Computed values

r2SCAN gives Sc2Si2S7 (No. 12) an average volume per atom of 22.3 A^3/atom.
MACE-MPA-0 (machine-learned potential) predicts that TaW4Ru (No. 164) has an average volume per atom of 16.0 A^3/atom.
PBEsol gives Mg2CdZnSe4 (No. 25) an average volume per atom of 25.6 A^3/atom.
HSE06 gives In5N2As3 (No. 44) an average volume per atom of 22.4 A^3/atom.
PBEsol predicts that Zr2AgAl (No. 47) has an average volume per atom of 18.9 A^3/atom.
MACE-MPA-0 (machine-learned potential) predicts that SrMg2PtPb (I4mm) (remark: doubtful: it relaxed to a cell whose proportions differ from the given one's by over 8%) has an average volume per atom of 26.0 A^3/atom.
PBEsol predicts that CuBS2 (I-42d) (+2.25% biaxial strain in the (100) plane) has an average volume per atom of 14.1 A^3/atom.
HSEsol predicts that RuNiCuAl3 (No. 38) has an average volume per atom of 12.8 A^3/atom.
PET-OMat-S (machine-learned potential) predicts that Mg2ZnS3 (No. 164) has an average volume per atom of 17.5 A^3/atom.
GFN1-xTB (tight binding) gives Ga2AlBP4 (No. 156) (+1.5% biaxial strain parallel to (10-10)) an average volume per atom of 20.0 A^3/atom.
PET-MAD-S 1.6 (machine-learned potential) gives Ba2AuCuAs2 (No. 38) an average volume per atom of 26.4 A^3/atom.
r2SCAN gives CoNi3Al8 (No. 221) an average volume per atom of 14.9 A^3/atom.
rVV10 gives NbCdBr4 (No. 12) (remark: doubtful: it relaxed to a cell whose proportions differ from the given one's by over 8%) an average volume per atom of 28.8 A^3/atom.
SevenNet-l3i5 (machine-learned potential) gives PbB2ZrSO5 (No. 1) an average volume per atom of 14.5 A^3/atom.
PET-OMat-S (machine-learned potential) predicts that NiAg (R-3m) has an average volume per atom of 14.3 A^3/atom.
MACE-MPA-0 (machine-learned potential) gives wurtzite zinc monoxide (No. 186) (-2.4% biaxial strain parallel to (10-10)) an average volume per atom of 12.1 A^3/atom. In experiments on unstrained ZnO (P63mc), the volume is 11.80 Å³/atom (diffraction).
PBEsol gives ordered Mg0.5Zn0.5O (No. 123) an average volume per atom of 9.6 A^3/atom.
r2SCAN predicts that Ir4Cu3 (No. 146) (at 5 GPa) has an average volume per atom of 13.0 A^3/atom.
PBEsol predicts that In4GaAl3As8 (No. 119) has an average volume per atom of 25.3 A^3/atom.
MACE-MPA-0 (machine-learned potential) gives Cu3Au-type TiIr3 (-1% biaxial strain parallel to (111)) an average volume per atom of 14.4 A^3/atom. Experimentally, unstrained TiIr3 (Pm-3m) has a volume of 14.21 Å³/atom (diffraction).
HSE06 predicts that ZnCd5O6 (No. 157) has an average volume per atom of 15.5 A^3/atom.
LDA predicts that ordered Ta0.5Nb0.5As (No. 7) has an average volume per atom of 16.8 A^3/atom.
r2SCAN-L predicts that HfCu3S4 (No. 215) has an average volume per atom of 21.3 A^3/atom.
PET-OMAD-S (machine-learned potential) predicts that CdInPSe (No. 160) (-1.5% axial strain in the [0001] direction) has an average volume per atom of 26.5 A^3/atom.